Computed values

## jadeite (AlNaO₆Si₂), (001) in-plane biaxial strain of -0.75%
r2SCAN results
lattice parameter a: 9.357 Å
length of lattice vector b: 8.492 Å
length of lattice vector c: 5.238 Å
density: 3.378 g/cm3
avg. NN distance r_NN: 1.708 Å
minimum distance from Si to its nearest neighbors: 1.593 Å
measured: AlNaO6Si2 (C2/c): a = 9.428, b = 8.565, c = 5.226 Å (single crystal, single-crystal X-ray diffraction, on the paper's own axes); unstrained AlNaO6Si2 (jadeite, C2/c): density = 3.35 g/cm³ (298 K, natural)